Simulation summary

Na2MgIBr3 (Immm) (at 1.5 GPa) was studied in r2SCAN, where its calculated energy band gap equals 3.7 eV. Within PBEsol+DMFT, MnIr3Ga4 (Im-3m) (remark: not the ground state) is found to have a calculated energy band gap of 0.0 eV. Hf3Ge2 (P4/mbm) (-1.2% biaxial strain in the (001) plane) was studied in HSEsol+SOC, where its calculated energy band gap equals 0.0 eV. As measured, unstrained Hf3Ge2 (P4/mbm) has a band gap of 0 eV (metallic, no gap). Br3 Np1 (P6_3/m, hexagonal) (ε_biax = +0.8% in the (0001) plane) was studied in HSE06, where its calculated energy band gap equals 3.3 eV. Within PBEsol, Br6 Cs1 Tc1 (R-3m, rhombohedral) (in the CsTcCl6 lattice) is found to have a calculated energy band gap of 0.0 eV. Br1 La1 O2 Pb1 (I4mm, tetragonal) was studied in HSE06, where its calculated energy band gap equals 3.9 eV. Within HSE06, Hg4 Mg1 S2 Se3 (R3m, rhombohedral) (ε_biax = -0.75% in the (0001) plane) is found to have a calculated energy band gap of 0.3 eV. Within r2SCAN+SOC, LaCoIr (Imma) is found to have a calculated energy band gap of 0.0 eV. Within r2SCAN, Al6 Cu3 Pt1 (P3m1, trigonal) (ε_biax = +2.4% in the (0001) plane) is found to have a calculated energy band gap of 0.0 eV. WZ InP (+1.5% [0001]/[1-100] shear strain) was studied in optB86b-vdW, where its calculated energy band gap equals 0.6 eV. Experimentally, InP (P63mc) has a band gap of 1.42 eV (nanostructure, 300 K, photoluminescence). C1 Ge3 Si2 (P3m1, trigonal) (uniaxial strain ε = -1.5% along [0001]) was studied in r2SCAN, where its calculated energy band gap equals 0.0 eV. Within HSE06, Si1 Sn1 (P-3m1, trigonal) (remark: doubtful) is found to have a calculated energy band gap of 0.9 eV. orthorhombic perovskite YScO3 (uniaxial strain ε = -3% along [001]) was studied in GW (G0W0 from r2SCAN) (remark: doubtful: the step to a band edge, which was taken from another method's bands, may not hold here), where its calculated energy band gap equals 6.9 eV. In the lab, YScO3 (phase not stated) shows a band gap of 5.8 eV (film, co-sputtered on Ge). Within HSE06+D3, C9H7P3 (P-1, triclinic) (ε_biax = +1% in the (001) plane) is found to have a calculated energy band gap of 1.9 eV. Na3TaF8 (C2/c) was studied in evGW0@PBEsol, where its calculated energy band gap equals 10.1 eV. Within PBEsol+DMFT, Mn2Fe2Co3 (R3m) is found to have a calculated energy band gap of 0.0 eV.